Calculated properties

formula; symmetry; system; theory; remark; result; measured
NiAs-type IrSn; P63/mmc; (0001) in-plane biaxial strain of -0.8%; r²SCAN; -; "density of states within about 0.2 eV of the Fermi level 0.357 states/eV per atom; mean Fermi velocity 8.689 10⁵ m/s; Drude plasma energy (mean over directions) 6.529 eV; Drude plasma energy (in the basal plane) 7.070 eV; Drude plasma energy (along c) 5.284 eV; resistivity times mean free path, ρλ (mean over directions) 11.10 10⁻¹⁶ Ω m²"; -
TaWMo; I4mm; -; r²SCAN; -; "resistivity from phonons at 300 K (in the basal plane) 3.737 μΩ cm; resistivity from phonons at 300 K (along c) 4.734 μΩ cm; electron-phonon coupling constant λ 0.168; electrons' mean free path at 300 K 26.11 nm"; -
wurtzite ZnS; P63mc; (0001) in-plane biaxial strain of +2%; GGA-PBEsol; -; "elastic constant C33 137.4 GPa; elastic constant C44 29.05 GPa; energy relative to the unstrained cell 6.213 meV/atom; mean in-plane stress, positive in tension 2.977 GPa; Poisson's ratio (Hill average) 0.295; longitudinal speed of sound in a polycrystal 5.293 km/s"; "unstrained ZnS (P63mc): C33 140 GPa (single crystal, ultrasonic), C44 28.6 GPa, Poisson's ratio 0.31 (single crystal); unstrained ZnS (sphalerite, F-43m): longitudinal speed of sound 5.38 km/s (isotropic polycrystalline average)"
BeCuS2; P-4m2; -; GGA-PBEsol; -; volume 15 Å³/atom; -
zinc-blende CdTe; F-43m; -; GGA-PBE; -; calculated band gap 0.6 eV; band gap 1.44 eV (β, 300 K)
ordered AlP0.5Sb0.5; P-4m2; under uniaxial strain of -1.2% in the [110] direction; PBEsol+D3(BJ); -; volume 24 Å³/atom; -
CsCl-type PdCu; -; -; AM05; -; mean Fermi velocity 4.039 10⁵ m/s; -
Hg2ZnTe3; P3m1; -; SevenNet-0 (machine-learned potential); -; volume 34 Å³/atom; -
alpha-Ti; P63/mmc; (0001) in-plane biaxial strain of -2.4%; GGA-PBEsol; -; "lowest optical phonon at the zone centre (negative if imaginary) 118.4 cm⁻¹; resistivity from phonons at 300 K (in the basal plane) 49.02 μΩ cm; resistivity from phonons at 300 K (along c) 40.79 μΩ cm; electron-phonon coupling constant λ 0.533; electrons' mean free path at 300 K 2.885 nm"; "unstrained Ti (hcp (α), P63/mmc): resistivity 46.9 μΩ cm (single crystal, in the basal plane, 300 K); unstrained Ti (hcp, P63/mmc): electron–phonon coupling constant 0.38; unstrained Ti (hexagonal, P63/mmc): resistivity 48 μΩ cm (single crystal, along c, 298 K)"
Y4P3S; Pm-3m; -; GGA-PBEsol; -; energy of formation -1.9 eV/atom; -
D022 NbAl3; -; -; WC; -; density of states within about 0.4 eV of the Fermi level 0.154 states/eV per atom; -
MoTaNbC3; I4mm; -; GGA-PBEsol; -; "resistivity times mean free path, ρλ (in the basal plane) 6.706 10⁻¹⁶ Ω m²; resistivity times mean free path, ρλ (along c) 19.04 10⁻¹⁶ Ω m²; Poisson's ratio (Hill average) 0.244; longitudinal speed of sound in a polycrystal 7.655 km/s; transverse speed of sound in a polycrystal 4.456 km/s; elastic Debye temperature 667.5 K"; -
ε-TiH2; -; -; AM05; -; density of states within about 0.2 eV of the Fermi level 0.381 states/eV per atom; -
B2 RuGa; -; -; PW91; -; "density of states within about 0.2 eV of the Fermi level 0.924 states/eV per atom; mean Fermi velocity 4.692 10⁵ m/s; shear modulus (Hill average) 89.03 GPa; Young's modulus (Hill average) 233.0 GPa; elastic constant C11 296.0 GPa; elastic constant C12 156.2 GPa"; -
HfNbC2; P4/mmm; superlattice with a 1 + 1 repeat; PBEsol+SOC; -; density of states within about 0.4 eV of the Fermi level 0.296 states/eV per atom; -
wurtzite GaN; P63mc; -1% biaxial strain in the (0001) plane; Tersoff (force field); -; volume 11 Å³/atom; unstrained GaN (P63mc): volume 11.52 Å³/atom (diffraction)
CsRbO6Br2; R3m; -; GGA-PBEsol; -; energy of formation -0.7 eV/atom; -
4H-Ag; P63/mmc; -; PET-OMat-S (machine-learned potential); -; "elastic constant C44 23.40 GPa; Poisson's ratio (Hill average) 0.367; longitudinal speed of sound in a polycrystal 3.486 km/s; transverse speed of sound in a polycrystal 1.596 km/s; elastic Debye temperature 205.0 K"; "Ag (Fm-3m): longitudinal speed of sound 3.646 km/s (298 K, quasi-isotropic), transverse speed of sound 1.6 km/s (isotropic); Ag (fcc, Fm-3m): Poisson's ratio 0.37 (annealed), Debye temperature 215 K"
AgAl3; Cmmm; -; GGA-PBEsol; -; volume 16 Å³/atom; -
NaCl-type AgCl; -; P = 6 GPa; GGA-PBEsol; without LO-TO splitting; top optical phonon 156 cm-1; AgCl (Fm-3m) at ambient pressure: highest zone-centre phonon 119 cm⁻¹ (25 K, far-infrared reflection)
ZrPtGe; F-43m; P = 12 GPa; HSE06@PBE; -; calculated smallest direct gap 2.529 eV; -
K2PtBr4; P4/mmm; (001) in-plane biaxial strain of -1%; r²SCAN; -; volume 34 Å³/atom; -
layered α-LiAlO2; -; (11-20) in-plane biaxial strain of +0.8%; rigid-ion Morse (force field); -; volume 8 Å³/atom; unstrained LiAlO2 (P41212): volume 10.43 Å³/atom (345 K, diffraction)
ordered In0.5Al0.5N; R-3m; -; r²SCAN; -; mean electron mass 0.20 m_e; -